Computed values

* Ga₃V₃N₈ [P6̄]: PET-OMAD-S (machine-learned potential) lowest optical phonon at the zone centre (negative if imaginary) -37.92 cm⁻¹
* Ag₂PdBr₄ [P4/mmm]: PBE energy of formation -0.31 eV/atom
* ordered Na₀.₅Li₀.₅NbO₃ [R3], +2.25% [0001]/[112̄0] shear strain: PET-OMat-S (machine-learned potential) energy relative to the unstrained cell 0.574 meV/atom, shear stress 0.655 GPa
* Sc₆NiTe₂ [P6̄2m]: SevenNet-l3i5 (machine-learned potential) energy of formation -0.70 eV/atom
* 4H-Au [P63/mmc]: LDA volume 16.8 Å³/atom; vs measured: Au (Fm-3m): volume = 16.88 Å³/atom (293 K, diffraction)
* ordered Ba₀.₅Ca₀.₅AuSi [Pmm2]: RPBE energy of formation -0.59 eV/atom
* MoWN2 [P4/mmm], at 2.5 GPa: PBEsol lattice constant a 3.035 Å, lattice constant c 4.296 Å, density 12.91 g/cm³, mean distance to the nearest neighbour 2.146 Å, mean distance from the W site to its 6 nearest neighbours 2.147 Å
* NbMo₃S₈ [Pmm2], +4.5% [100]/[001] shear strain: GFN1-xTB (tight binding) (remark: doubtful: it relaxed to a cell whose proportions differ from the given one's by over 8%) calculated band gap 0.00 eV
* BaPd₂Sb₂ [P4/mmm], constrained to the BaPd₂As₂ lattice: LDA density of states within about 0.2 eV of the Fermi level 0.269 states/eV per atom
* In₃NAs₂ [P3m1]: PET-MAD-S 1.6 (machine-learned potential) volume 23.7 Å³/atom
* MgGeNAs [P3m1]: MACE-MPA-0 (machine-learned potential) bulk modulus 81 GPa
* HfSi₄C₃Ge₂ [I4̄m2]: TPSS density of states within about 0.2 eV of the Fermi level 0.272 states/eV per atom
* LiAuBr₂ [R3̄m]: PET-OMat-S (machine-learned potential) energy of formation -0.72 eV/atom
* Pb4SSe3 [P-6m2]: PBEsol volume 34.1 Å³/atom
* HfSSe [C2/m]: PET-MAD-S 1.6+D3(BJ) (machine-learned potential) volume 24.1 Å³/atom
* As₂GaAl₂N₅ [R3m]: PET-OMAD-S (machine-learned potential) (remark: without LO-TO splitting) top optical phonon 771 cm-1